WAl (space group Cmmm) / CHGNet 0.3.0 (machine-learned potential) / volume per atom 15.7 A^3/atom
LuI2 (space group Fm-3m) / r2SCAN / volume per atom 34.3 A^3/atom
Fe2Co2PtNi (space group Amm2), under biaxial strain of -2% in the (001) plane / PBE / volume per atom 12.1 A^3/atom
Ti7Nb2 (space group P-6m2), +1.6% [0001] uniaxial strain / PET-OMat-S (machine-learned potential) / volume per atom 17.7 A^3/atom
cesium silicofluoride (Cs2SiF6) (space group Fm-3m) / PBE / volume per atom 20.9 A^3/atom; vs measured: volume = 19.52 Å³/atom (diffraction)
Be2NiZnAl2 (space group Pm) / PBE / volume per atom 13.3 A^3/atom
wurtzite GaN (space group P63mc), +2.4% biaxial strain in the (10-10) plane / LDA / volume per atom 11.9 A^3/atom; vs measured: unstrained GaN (P63mc): volume = 11.52 Å³/atom (diffraction)
ZrMoN2 (space group P-6m2), +0.5% biaxial strain in the (0001) plane / PET-OMAD-S (machine-learned potential) / volume per atom 12.6 A^3/atom
Sn3SiO8 (space group Cmmm) / PBE / volume per atom 11.3 A^3/atom
L11 PtCu (space group R-3m), -2% uniaxial strain along [0001] / PET-OMat-S (machine-learned potential) / volume per atom 13.8 A^3/atom
In2Ga3AlAs6 (space group P3m1), under biaxial strain of -0.5% in the (0001) plane / r2SCAN / volume per atom 24.5 A^3/atom
RbSr3AsSe2 (space group P4/mmm), under biaxial strain of -2% in the (001) plane / r2SCAN / volume per atom 35.8 A^3/atom
MgZnSiO4 (space group Imma), +2.4% [001] uniaxial strain / SevenNet-0 (machine-learned potential) / volume per atom 10.0 A^3/atom
Mg3Zn5O8 (space group P3m1), P3m1-type order, 38% pairs of dissimilar atoms / rigid-ion Morse (force field) / volume per atom 11.8 A^3/atom
tetragonal La2CoO4 (space group I4/mmm), FM / PBE / volume per atom 13.4 A^3/atom; vs measured: La2CoO4 (Cmce): volume = 13.50 Å³/atom (diffraction)
cadmium monosulfide (CdS) (space group P63/mmc) / r2SCAN+D3(BJ) / volume per atom 20.3 A^3/atom; vs measured: CdS (F-43m): volume = 24.81 Å³/atom (diffraction)